DFT results

Hg3Zn2S5 [R3m], +2% biaxial strain in the (11-20) plane; MACE-MPA-0+D3(BJ) (machine-learned potential); energy relative to the unstrained cell 5.690 meV/atom; mean in-plane stress, positive in tension 1.962 GPa
antiperovskite Ba3SnO [Pm-3m], +1.5% uniaxial strain along [001]; PBEsol (remark: without LO-TO splitting); highest zone-center phonon 171 cm⁻¹
UNi4Al [F-43m], +3% biaxial strain in the (001) plane, other dimensions held; r2SCAN+rVV10; density of states within about 0.2 eV of the Fermi level 1.308 states/eV per atom; energy relative to the unstrained cell 28.68 meV/atom; mean in-plane stress, positive in tension 10.72 GPa
HfSi [Cmmm]; LAK; formation energy -0.33 eV per atom; vs lab value: HfSi (Pnma): formation enthalpy = -142 kJ/mol, or -0.737 eV/atom (298 K)
Pb2SiO4 [Pnma]; r2SCAN; electron effective mass 0.98 electron masses
BaPb2Sc4O9 [R-3m]; MACE-MPA-0 (machine-learned potential); formation energy -2.93 eV per atom
La5As4Bi [I4/mmm]; PBEsol; density of states within about 0.2 eV of the Fermi level 0.105 states/eV per atom; shear modulus (Hill average) 38.47 GPa; Young's modulus (Hill average) 96.73 GPa; elastic constant C11 114.5 GPa; elastic constant C12 64.29 GPa; elastic constant C13 19.52 GPa
Ga3AlBP5 [R3m]; GFN1-xTB (tight binding); lowest optical phonon at the zone centre (negative if imaginary) 55.70 cm⁻¹
AlMo5 [Cmmm], -0.75% biaxial strain in the (010) plane; EAM (force field); energy relative to the unstrained cell 1.972 meV/atom; mean in-plane stress, positive in tension -2.658 GPa
Co3AuSn6 [R-3m]; r2SCAN; formation energy 0.02 eV per atom
spinel Si3N4, +3% biaxial strain in the (111) plane; HSE06; volume 8.6 Å³ per atom; vs lab value: unstrained Si3N4 (P63/m): volume = 10.39 Å³/atom (200 K, diffraction)
CuAu-type AgInS2; AM05 (remark: doubtful: it includes the strain energy of another functional's geometry); energy relative to the Pmn21 order -66.24 meV/atom
HfFePd6 [P4/mmm], -1.6% biaxial strain in the (001) plane; r2SCAN+rVV10; density of states within about 0.2 eV of the Fermi level 0.368 states/eV per atom; spin polarisation near the Fermi level -14.11 %; largest spin moment on one atom 3.651 μB; orbital moment of the most magnetic element 0.051 μB; energy relative to the unstrained cell 6.241 meV/atom; mean in-plane stress, positive in tension -4.221 GPa
Sc2H2IBr3 [P3m1]; r2SCAN+D3(BJ); volume 20.4 Å³ per atom
Fe7Pt [Cmmm], +1% biaxial strain in the (010) plane; PBEsol; density of states within about 0.2 eV of the Fermi level 0.972 states/eV per atom; spin polarisation near the Fermi level 12.41 %; largest spin moment on one atom 2.603 μB; mean in-plane stress, positive in tension 3.790 GPa
Hf3Sn2 [P4/mbm]; PBEsol (remark: without LO-TO splitting); highest zone-center phonon 221 cm⁻¹